formula, symmetry, case, functional, remark, volume per atom [Å3/atom], experiment
Heusler InNi₂Mg, -, -, PET-OMat-S (machine-learned potential), -, 14.7, -
GaAl3N4, C2/m, -2% biaxial strain in the (001) plane, OFR2, -, 8.3, -
tetragonal BiSr₂O₂, No. 139, -, HSE06, -, 23.8, -
ZrZnCuIn, F-43m, -, rev-vdW-DF2, -, 17.4, -
tetragonal InAlCu₄Sc₆, No. 139, -, vdW-DF3-opt2, -, 18.0, -
rhombohedral SnGeO₃, No. 160, -, MACE-MPA-0 (machine-learned potential), -, 14.5, -
Al4PAs3, I-42m, -, WC, -, 22.5, -
rhombohedral Bi₂Ag₃K₃, No. 166, -, r²SCAN, -, 32.1, -
monoclinic TlK₂CsCl₄, No. 10, +2.4% biaxial strain in the (001) plane, r²SCAN, -, 35.1, -
Sr3Zn3BiAs2H3, R3, -, PET-OMAD-S (machine-learned potential), -, 19.3, -
Si6MoWCo4, I4/mmm, -, PBEsol, -, 11.6, -
A15 V3Au, Pm-3n, -1.6% biaxial strain in the (110) plane, r²SCAN, -, 14.0, unstrained V3Au (Pm-3m): volume = 15.57 Å³/atom (diffraction)
monoclinic InNaAg₂Br₄, No. 10, -, SevenNet-l3i5 (machine-learned potential), doubtful: it relaxed to a cell whose proportions differ from the given one's by over 8%, 29.5, -
monoclinic Pb₂Ag₂Se₃, No. 12, -, BLYP, doubtful: it relaxed to a cell whose proportions differ from the given one's by over 8%, 31.5, -
rhombohedral GeP (germanium phosphide), No. 160, -, rVV10, -, 22.6, "GeP (C2/m): volume = 20.75 Å³/atom (90 K, diffraction)"
monoclinic Si₂SeS₃, No. 5, -, PET-OMAD-S+D3(BJ) (machine-learned potential), -, 21.1, -